Calculated properties

At the GGA-PBEsol level, Ga2AsBi (I-42d, No. 122) shows a computed bandgap energy of 0.00 eV.

According to HISS, Ni4AgPdSn8 (C2/m, No. 12) (-1% biaxial strain parallel to (001)) has a computed bandgap energy of 0.00 eV.

According to HSE, Ba6SnO8 (Fm-3m) has a computed bandgap energy of 2.91 eV.

According to DFT-LDA, 2H-VTe2 (P63/mmc, No. 194) has a computed bandgap energy of 0.00 eV.

At the vdW-DF-cx level, VNi7 (Fm-3m, No. 225) shows a computed bandgap energy of 0.00 eV.

At the HSE level, LiLa2NbO6 (P21/c, No. 14) (+2.4% biaxial (001) strain at constant perpendicular cell length) shows a computed bandgap energy of 5.11 eV.

In experiments on MoO3 (Pnma), the band gap is 2.8 eV (powder, diffuse reflectance). According to r2SCAN+rVV10, MoO3-II (P21/m, No. 11) has a computed bandgap energy of 2.26 eV.

At the r²SCAN level, a nanosheet of FeCl3 (remark: not the ground state) shows a computed bandgap energy of 1.24 eV.

According to DSH, Na3TeF (Pm-3m) (+0.5% biaxial strain in the (001) plane) has a computed bandgap energy of 3.86 eV.

At the r²SCAN level, Rb2SrSn2S4 (C2/m) shows a computed bandgap energy of 1.11 eV.

At the r²SCAN level, SrGeN2O8 (C2/m, No. 12) shows a computed bandgap energy of 3.35 eV.

At the r2SCAN+D3(BJ) level, C34H28N4 (C2/m) (at 1.5 GPa) shows a computed bandgap energy of 1.01 eV.

Experiment gives Kr (solid, Fm-3m) a band gap of 11.61 eV. According to HSE06+D3, Kr (Fm-3m, No. 225) has a computed bandgap energy of 8.65 eV.

At the PBE0 level, CuBiO2 (P21/m, No. 11) (-2.25% biaxial strain parallel to (001)) (remark: doubtful: the step to a band edge, which was taken from another method's bands, may not hold here) shows a computed bandgap energy of 2.43 eV.

At the HSE12 level, W2SO5 (P4mm) shows a computed bandgap energy of 1.97 eV.

At the GGA-PBEsol level, HfFeIr6 (Fm-3m, No. 225) (lattice parameters set to HfTaIr6 values) shows a computed bandgap energy of 0.00 eV.

At the r²SCAN level, Al2Ga3N3As2 (C2, No. 5) (-1.5% biaxial strain parallel to (001)) shows a computed bandgap energy of 1.42 eV.

At the mBEEF level, Fe3Co2Ni5 (P3m1, No. 156) shows a computed bandgap energy of 0.00 eV.

According to GW (G0W0@r2SCAN), SrSn3Ti4O12 (Amm2, No. 38) (pressurized to 4 GPa) has a computed bandgap energy of 2.59 eV.

At the r²SCAN level, Nb2Ga (I4/mmm, No. 139) shows a computed bandgap energy of 0.00 eV.

According to GGA-PBEsol, V2Cr2C3 (C2/m) has a computed bandgap energy of 0.00 eV.

At the r²SCAN level, GaInAl2N4 (C2/m, No. 12) (uniaxial strain ε = -0.75% along [001]) shows a computed bandgap energy of 2.69 eV.

As measured, unstrained Lu2S3 (R-3c) has a band gap of 3.2 eV. At the HSEsol level, Lu2S3 (Pnma, No. 62) (uniaxial strain ε = +2% along [001]) shows a computed bandgap energy of 1.47 eV.

According to HSE, La2Au6Al (P-3m1, No. 164) (uniaxial strain ε = +0.8% along [0001]) has a computed bandgap energy of 0.00 eV.

Experimentally, Hf (P63/mmc) has a band gap of 0 eV (a metal, no gap). According to SCAN, hcp Hf (P63/mmc, No. 194) has a computed bandgap energy of 0.00 eV.

At the WC level, Au2Cu (Cmcm, No. 63) (+2% biaxial strain parallel to (001)) shows a computed bandgap energy of 0.00 eV.

At the GGA-PBEsol level, ZrRu3N4 (Cmmm, No. 65) (pressurized to 12 GPa) shows a computed bandgap energy of 0.00 eV.

According to vdW-DF3-opt2, CoSn2 (I4/mcm, No. 140) (-2.25% [001] uniaxial strain, lateral dimensions fixed) has a computed bandgap energy of 0.00 eV.

According to r²SCAN, YCrFeCoC (Pmmm, No. 47) (-3% biaxial strain parallel to (001)) has a computed bandgap energy of 0.00 eV.

According to HSE, La3Ni4Ga2 (C2/m, No. 12) has a computed bandgap energy of 0.00 eV.

At the HSE12 level, CuSnO2 (C2/m) (-1.5% biaxial strain in the (010) plane) shows a computed bandgap energy of 2.56 eV.

At the SCAN+rVV10 level, CsSe3 (P-1) (+0.8% uniaxial strain along [001]) shows a computed bandgap energy of 1.20 eV.